Computed values

PBE+D3 run on InBiSb2Te6 (Cm), isolated sheet, 2-layer stack (remark: doubtful) finished: electron affinity = 4.15 eV
DFT-PBEsol run on ordered TiAl0.5Ga0.5O3 (R3) finished: average DOS within approximately ±0.4 eV of the Fermi level = 0.507 states/eV per atom, spin polarization ratio near the Fermi energy = 92.74 %, maximum local spin moment = 0.669 μ_B, excess enthalpy over a mechanical mixture of R3 AlGa3O6 and R3 Ti3AlO6 = 88.11 meV per atom
DFT-PBE run on Sr2InTaO6 (P4/mmm) finished: cell volume per atom = 14.2 Å3/atom; vs experiment: Sr2InTaO6 (C2/m): volume 13.61 Å³/atom (diffraction)
revTPSS run on Ni5Te8 (P-3m1) finished: average DOS within approximately ±0.4 eV of the Fermi level = 0.577 states/eV per atom
DFT-PBE run on IrAg (P-6m2) finished: average DOS within approximately ±0.4 eV of the Fermi level = 1.039 states/eV per atom
revTPSS run on AlGa2As3 (P3m1) finished: computed widest gap in the density of states around EF = 0.961 eV, computed electronic gap between occupied and empty levels = 0.961 eV
DFT (LDA) run on Nb2WMoSe8 (Pmm2), neutral W interstitial, 24-atom cell finished: average DOS within approximately ±0.4 eV of the Fermi level = 0.415 states/eV per atom
DFT-PBE run on ordered Mg0.5Zn0.5GeO3 (R3) finished: formation energy from the elements = -1.83 eV/atom
rSCAN run on CuPt-ordered InGaP2 (R3m), (11-20) surface, 8.0 Å film finished: ionization energy = 5.62 eV
DFT (LDA) run on cubic Laves phase W2Hf, yttrium at the hafnium position (YHf), 1 out of 8 (remark: doubtful: it includes the strain energy of another functional's geometry) finished: substitutional energy = 1.07 eV
MACE-MPA-0 (machine-learned potential) run on (010)-oriented Al3Cu4AgPt2 surface (Cm), 8.4 Å thin film finished: surface energy = 1.12 J/m2
DFT (LDA) run on ZrBi2PbO6 (R3), neutral antisite lead on the bismuth sublattice (PbBi) (site 2 of 2), 30-atom simulation cell, with respect to the elemental phases finished: formation energy E_f = 0.81 eV
DFT (LDA) run on ordered HfS1.5Se0.5 (Cm), isolated sheet, 1-layer (remark: doubtful) finished: ionization energy = 6.28 eV
DFT-r2SCAN run on Si4C3Ge (Amm2), tin at the germanium position (SnGe), 1 out of 4 finished: unit cell dimension a = 3.154 Å, b-axis length = 6.723 Å, lattice constant c = 9.600 Å, ⟨d⟩ from the doped site to its 4 NNs = 2.442 Å, relative change in volume per atom = 0.960 %
DFT-r2SCAN run on corundum-type Ti2O3 (R-3c), (0001) surface, 6.9 Å film finished: ionization energy = 3.36 eV
DFT (LDA) run on ordered Cd0.75Zn0.25Se0.25S0.75 (Pmm2) finished: computed bandgap energy = 0.89 eV
PET-OMat-S+D3(BJ) (machine-learned potential) run on epsilon-indium monoselenide (P-6m2), bismuth at the selenium position (BiSe) (site 2 of 2), 1 out of 16 finished: substitutional energy = 1.94 eV
HSE06@PBE run on ordered GeSn0.5Si1.5N4 (C2) finished: computed bandgap energy = 3.76 eV
PET-MAD-S 1.6 (machine-learned potential) run on MoTaC2 (P-6m2) finished: elastic stiffness c44 = 122.7 GPa, Hill-averaged Poisson ratio = 0.235, longitudinal acoustic velocity (polycrystalline average) = 6.412 km/s, polycrystalline shear wave velocity = 3.772 km/s, Debye temperature from elastic wave velocities = 560.1 K
PW91 run on alpha-germanium telluride (R3m), ε_biaxial = -1.6%, strain plane (0001) finished: computed widest gap in the density of states around EF = 0.263 eV, computed electronic gap between occupied and empty levels = 0.263 eV; vs experiment: unstrained GeTe (R3m): optical gap 0.8 eV (crystalline, approximate absorption edge, probably Burstein-shifted above the true gap)
HSE06@PBE run on (110)-oriented zinc-blende ZnTe surface, 13.1 Å thin film finished: electron affinity = 3.38 eV; vs experiment: ZnTe (F-43m): electron affinity 3.5 eV (approximate value)
PET-OMat-S (machine-learned potential) run on MnFeAuAl (F-43m), Cu substituting for Au, 1 in 8 finished: substitutional energy = 0.24 eV
TPSS run on zinc-blende AlAs (F-43m) finished: computed bandgap energy = 1.54 eV; vs experiment: band gap 2.15 eV (zincblende, 298 K)
DFT-PBE run on PtFeSb (P-62m) finished: formation energy from the elements = 0.12 eV/atom
DFT-PBEsol run on Rb2Se3 (Cmc21), (110) surface, 18.7 Å film finished: computed bandgap energy = 0.79 eV
EAM (force field) run on B2 AuMg finished: cell volume per atom = 19.1 Å3/atom; vs experiment: volume 17.31 Å³/atom (diffraction)
DFT (LDA) run on (110)-oriented VTiSi4 surface (F222), 8.1 Å thin film finished: average DOS within approximately ±0.2 eV of the Fermi level = 0.686 states/eV per atom
EAM (force field) run on Al7Ni (P-6m2) (remark: doubtful: it relaxed to a cell whose proportions differ from the given one's by over 8%; without LO-TO splitting) finished: highest phonon wavenumber at q = 0 (without LO–TO splitting) = 332 cm⁻¹
DFT-PBEsol run on (11-20)-oriented TaScC2 surface (R-3m), 9.5 Å thin film finished: work function φ = 3.69 eV
DFT-PBEsol run on (010)-oriented SnAg2BaSe4 surface (I222), 3.7 Å thin film finished: average nearest-neighbour interatomic distance = 2.582 Å, slab thickness between the outermost nuclei = 2.737 Å, separation of the closest pair of atoms = 2.467 Å
DFT (LDA) run on (001)-oriented NaCl-type scandium bismuthide surface, 11.9 Å thin film (remark: doubtful: it includes the strain energy of another functional's geometry) finished: surface energy = 0.66 J/m2
DFT-PBE run on AlGaAu (F-43m) finished: average DOS within approximately ±0.2 eV of the Fermi level = 0.302 states/eV per atom, Fermi-surface average of vF = 11.15 10⁵ m/s, polycrystalline shear modulus in the Voigt-Reuss-Hill approximation = 26.18 GPa, Hill Young's modulus EH = 71.49 GPa, elastic stiffness c11 = 109.8 GPa, elastic stiffness c12 = 77.59 GPa